At the PBEsol level, TaWCo6 (space group P-6m2, no. 187) (-0.75% (11-20) biaxial strain) shows a calculated energy band gap of 0.0 eV. According to mBJ, HfSn3O8 (space group Cmmm, no. 65) (-0.5% (001) biaxial strain) has a calculated energy band gap of 3.4 eV. In experiments on In0.75Ga0.25P (P63mc), the band gap is 1.6 eV (nanostructure, 10 K, photoluminescence assigned to band-to-band emission). At the PBEsol level, In3GaP4 (space group P3m1, no. 156) (uniaxial strain ε = +1% along [1-100]) shows a calculated energy band gap of 0.3 eV. Experiment gives unstrained BaSnO3 (Pm-3m) a band gap of 3.0 eV. According to PBE0@PBE, cubic BaSnO3 (uniaxial strain ε = +1% along [111]) has a calculated energy band gap of 3.2 eV.